Computed values

* cotunnite-type PbBr2: DFT (LDA) cell volume per atom 28 Å^3/atom; vs observed: volume 30.34 Å³/atom (diffraction)
* cubic BiFePbSrO6 in F-43m: DFT-PBEsol (remark: not the ground state) frequency of the lowest Γ-point optical mode (negative values denote imaginary frequencies) -169.6 cm⁻¹